According to GGA-PBEsol, tetragonal CeFeCoGe₂ in I-4m2 (+1% (001) biaxial strain) has an E_strain of 2.319 meV atom⁻¹ and a half-trace of the in-plane stress tensor (compression negative) of 2.556 GPa.
At the PET-MAD-S 1.6 (machine-learned potential) level, HfWCN in P4/mmm shows a ΔEf of -0.74 eV/atom.
According to GGA-PBEsol, tetragonal CaTi₂Sn₂ in P4/nmm has a max. atomic spin moment ms of 0.879 μ_B.
According to WC, monoclinic Ta₃SbN₄O₄ in Cm has an average electron effective mass of 1.56 m_e.
According to GGA-PBE, cubic SnC in Fm-3m has a ΔEf of 1.24 eV/atom.
At the GGA-PBE level, tetragonal Cu₃Al₃N₂F₆ in P-4m2 (under an applied pressure of 2 GPa) shows a unit cell dimension a of 3.927 Å, a c-axis length of 9.654 Å, a mass density of 4.614 g/cm³, a mean nearest-neighbor separation of 1.955 Å, a shortest bond length from Cu to its first coordination sphere of 2.117 Å and a distance from Cu to its farthest first-shell neighbor of 2.182 Å.
According to GGA-PBE, CaWO4 in I41/a (remark: without LO-TO splitting) has a highest phonon wavenumber at q = 0 (without LO–TO splitting) of 889 1/cm. Experimentally, it has a highest zone-centre phonon of 912 cm⁻¹ (scheelite, quoted from earlier observation).
At the PET-OMAD-S (machine-learned potential) level, monoclinic Zr₂TiN₃ in P2/m shows a mean atomic volume of 11.0 Å³/atom.
According to GGA-PBE, orthorhombic Au₄PbGeP₄ in Amm2 has a mean atomic volume of 21.0 Å³/atom.
According to DFT-LDA, tetragonal SrCaRu₂O₆ in I-42m has a magnetic moment per atom of 0.24 μB/atom.
According to DFT-LDA, orthorhombic InAsO₄ in Cmcm (cell parameters taken from InVO₄) (remark: doubtful) has a mean nearest-neighbor separation of 1.755 Å and an average As-site bond length (4 nearest neighbors) of 1.697 Å.
According to GGA-PBEsol, tetragonal Th₃Si₂ in P4/mbm has a ΔEf of -0.69 eV/atom. In experiments on it, the formation enthalpy is -284.9 kJ/mol (tetragonal, 298 K).
At the SevenNet-0 (machine-learned potential) level, monoclinic In₂GeSiO₇ in Cm shows a G_Hill of 48.08 GPa, a Young's modulus (Voigt–Reuss–Hill average) of 128.8 GPa, a Poisson's ratio νH in the Hill approximation of 0.340, a polycrystalline longitudinal sound velocity of 6.193 km/s, an aggregate shear-wave velocity VS of 3.051 km/s and a θD from elastic constants of 434.6 K.
At the r²SCAN level, tetragonal ZrSiO₄ in I4₁/amd (+1% (100) biaxial strain) shows a directionally averaged hole effective mass (harmonic mean) of 2.318 m_e, an E_strain of 3.348 meV atom⁻¹ and a half-trace of the in-plane stress tensor (compression negative) of 5.197 GPa.
According to r²SCAN, AlTaO4 in Cm (on the lattice of VTaO4) has a calculated bandgap of 3.86 eV.
At the GGA-PBEsol level, rhombohedral LiDySe₂ in R-3m shows a mean atomic volume of 22.2 Å³/atom.